DFT results

[PBE] α-magnesium orthosilicate, -0.75% [100] uniaxial strain: volume per atom = 10.6 Å3/atom; vs observed: unstrained Mg2SiO4 (Pnma): volume 10.37 Å³/atom (diffraction)